Calculations on CoC2N2S2 (C2/m, monoclinic) (under 0.5 GPa pressure) with r²SCAN+rVV10 yield a lattice parameter along the a axis of 10.51 Å, a cell length b of 3.658 Å, a lattice parameter c of 5.947 Å, a density of 2.632 g/cm^3, an average nearest-neighbor distance of 1.416 Å and a shortest bond length from S to its first coordination sphere of 1.640 Å. In experiments on CoC2N2S2 (C2/m) at ambient pressure, the density is 1.955 g/cm³. In experiments on CoC2N2S2 (C2/m), a = 10.612, b = 3.709, c = 6.14 Å (1.5 K, neutron powder diffraction, on the paper's own axes).
Calculations on SrBiPO6 (P312, trigonal) with DD-RSH-CAM yield a calculated band gap Eg of 4.45 eV.
Calculations on AlIn3NP3 (Cm, monoclinic) with PET-OMat-S (machine-learned potential) yield an average volume per atom of 21.8 Å3/atom.
With DFT-PBEsol, we obtain for Nb2CoAl8 (P4/mmm) a second-order elastic constant C33 of 231.4 GPa, a second-order elastic constant C44 of 85.51 GPa, a Poisson's ratio from the Hill-averaged bulk and shear moduli of 0.256, a longitudinal acoustic velocity (polycrystalline average) of 7.158 km s⁻¹, a transverse acoustic velocity vT in polycrystalline form of 4.099 km s⁻¹ and a ΘD (elastic) of 546.4 K.
Calculations on Cu2ZnSnS2Se2 (C2) with DFT-HSE06 yield a calculated band gap Eg of 0.98 eV.
Calculations on TaPt3Zn2 (P4/mmm, tetragonal) with DFT-r2SCAN yield an electronic DOS in a window of about ±0.2 eV centered on the Fermi energy of 0.344 states/eV per atom.
With HISS+SOC, we obtain for Ti2Pt (I4/mmm, tetragonal) an average volume per atom of 15.6 Å3/atom.
With mTASK, we obtain for Cs3Bi2Br9 perovskite ((0001) plane strained biaxially by +3%, remaining dimensions unchanged) a calculated Eg^dir of 3.930 eV. As measured, unstrained Cs3Bi2Br9 (P-3m1) has a band gap of 2.5 eV.
Calculations on Mo2RhCu (Pmmm, orthorhombic) with DFT-r2SCAN yield a transverse acoustic velocity vT in polycrystalline form of 3.100 km s⁻¹ and a ΘD (elastic) of 428.2 K.
Calculations on K2SeCl4 (I4/mmm) with DFT-PBEsol (remark: doubtful) yield a CBM effective mass of 0.77 m_e.
With r²SCAN+SOC, we obtain for TiTa2Nb3 (P4/mmm, tetragonal) an average volume per atom of 17.9 Å3/atom.
Calculations on LuIn2GaN4 (P3m1) with DFT-HSE06 yield a calculated band gap Eg of 1.71 eV.